HgGa2Se3Te [P1], neutral Se-on-Hg antisite, 35-atom cell, from the pure elements by DFT (r2SCAN) → formation energy E_f 1.8 eV
CaAlSiH [No. 156], (112̄0) slab, 6.2 Å thick layer by hybrid DFT (HSE06) → computed E_g (direct) 1.248 eV
ZnVO3 [P-1] by MS1 → net magnetization 0.2 μB per atom
Ni₃Fe [No. 123] by HSE12s → computed band gap 0.0 eV
LaSO [No. 64] by vdW-DF2 → computed band gap 1.6 eV [experiment: optical gap = 2.56 eV (the onset of absorption within the sulphur pairs, at an unstated temperature, by diffuse reflectance, on a powder)]
TiPt₂ [No. 71], (0 1 0) slab, 11.3 Å thick layer by r²SCAN+SOC → workfunction 4.5 eV
ordered Mg₀.₄Zn₀.₆Se₀.₆Te₀.₄ [No. 8], neutral tellurium-on-selenium antisite (TeSe) (site 3 of 3), supercell size: 30 atoms by GW (G0W0 from r²SCAN) → computed maximum gap around the Fermi energy 2.734 eV, computed energy gap between occupied and unoccupied states 2.734 eV
Ba2AuCu [Fm-3m], (110) surface, 8.2 Å film by DFT-PBEsol → workfunction 2.4 eV
AgAl [P4/mmm], (100) surface, 10.0 Å film by vdW-DF (remark: doubtful: it includes the strain energy of another functional's geometry) → surface energy σ 0.8 J/m^2
Fe₅Al₃ [No. 229], neutral iron-site vacancy (VFe) (next to 8 Fe), 32-atom host supercell, Al-rich regime by BEEF-vdW (remark: doubtful: it includes the strain energy of another functional's geometry) → formation energy E_f 1.2 eV
In₂BSb₃ [No. 119] by DFT-PBEsol → DOS near E_F (about ±0.2 eV) 0.143 states/eV per atom, G_VRH 22.30 GPa, Young's modulus E in the Hill approximation 58.81 GPa, stiffness matrix element C11 78.14 GPa, stiffness matrix element C12 38.71 GPa, stiffness matrix element C13 41.96 GPa
Pd3Au3Ag3InSn5 [R3] by DFT (r2SCAN) → V/N 21 Å³/atom
KIrS₂ [No. 166], (112̄0) slab, 9.3 Å thick layer by DFT (LDA) → electron affinity χ 3.4 eV
CaTiO₃ [No. 74], substitutional selenium impurity at the oxygen site (SeO) (4-fold site), 1 in every 24 substituted by hybrid DFT (HSE06) → computed maximum gap around the Fermi energy 2.924 eV, computed energy gap between occupied and unoccupied states 2.924 eV [experiment: undoped CaTiO3 (Pnma): band gap = 3.5 eV (powder)]
ordered CdS₀.₄Te₀.₆ [No. 44] by DFT-PBEsol (remark: doubtful: the gap is so narrow that the bands may be inverted) → electron effective mass 0.06 m_e
Mg4Pt2GaSi [P-6m2], (11-20) surface, 10.8 Å film by DFT-PBEsol → surface energy σ 1.2 J/m^2
GaAs [No. 136] by hybrid DFT (HSE06) (remark: doubtful: two programs disagree under PBEsol) → D_calc 4.957 g/cm³ [experiment: GaAs (cubic, F-43m): density = 5.32 g/cm³ (298 K)]
CsTlSe₂ [No. 140] by hybrid DFT (HSE06) → stiffness matrix element C44 6.78 GPa, ν_H 0.272, v_L (polycrystal) 2.254 km/s, polycrystalline transverse sound velocity 1.262 km/s, θ_D from elastic constants 127.5 K
hcp Ag, copper at a substitutional site (CuAg), 1 in every 36 substituted by DFT (r2SCAN) → DOS near E_F (about ±0.4 eV) 0.266 states/eV per atom
TiTaCu [P4/nmm], (100) surface, 4.8 Å film by HSEsol (remark: doubtful: it includes the strain energy of another functional's geometry) → surface energy σ 2.4 J/m^2
Rb₂LiVBr₆ [No. 164] by PBEsol+DMFT → long-time d-shell moment in the paramagnet (maximum over sites) 2.071 μ_B, instantaneous d-shell moment (maximum over sites) 2.307 μ_B
Si₇GeSn₆ [No. 44], neutral tin-site vacancy (VSn) (site 2 of 6), 28-atom supercell, referenced to the pure elements by r²SCAN+SOC (remark: doubtful: it includes the strain energy of another functional's geometry) → formation energy E_f 2.1 eV
Ta₂NbWSe₈ [No. 25], substitutional nitrogen impurity at the selenium site (NSe) (next to 1 Ta and 2 W), 1 in every 16 substituted by hybrid DFT (HSE06) → DOS near E_F (about ±0.4 eV) 0.377 states/eV per atom
PtNi4CuAl4 [Amm2] by DFT-PBEsol → V/N 12 Å³/atom
LiGaO₂ [No. 122], (1 1 0) slab, 9.5 Å thick layer by DFT-PBEsol → surface energy σ 1.3 J/m^2
K₂Te₅ [No. 12], neutral copper interstitial (Cuᵢ), 28-atom host supercell, K-rich regime by DFT-PBEsol → formation energy E_f 0.4 eV
BaCaZn [I4mm] by vdW-DF3-opt2 (remark: doubtful: it includes the strain energy of another functional's geometry) → ΔH_f -0.2 eV per atom
ordered Cd₀.₅Zn₀.₅S₀.₈₇₅Te₀.₁₂₅ [No. 6], neutral cadmium-site vacancy (VCd) (site 4 of 4), supercell size: 32 atoms by hybrid DFT (HSE06) → computed maximum gap around the Fermi energy 1.738 eV, computed energy gap between occupied and unoccupied states 0.000 eV
ordered Ga₀.₂₅Al₀.₇₅As₀.₅Sb₀.₅ [No. 115], substitutional tin impurity at the gallium site (SnGa), 1 in every 4 substituted by DFT (r2SCAN) → cell parameter a 4.218 Å, length of lattice vector c 11.85 Å, average bond length at the dopant site (4 nearest neighbors) 2.820 Å, relative change in mean atomic volume 1.824 %
SrPt2InSb [P21/m], (010) surface, 4.5 Å film by r²SCAN+SOC → surface energy σ 0.7 J/m^2
CsTaP₂O₈ [No. 12], neutral cesium-site vacancy (VCs), supercell size: 48 atoms by DFT-PBEsol → largest single-site spin moment (m_max) 0.065 μ_B
Ag₉Zn₂Ga [No. 123], substitutional indium impurity at the zinc site (InZn), 1 in every 4 substituted by DFT (r2SCAN) → average bond length at the dopant site (12 nearest neighbors) 2.921 Å, relative change in mean atomic volume 1.960 %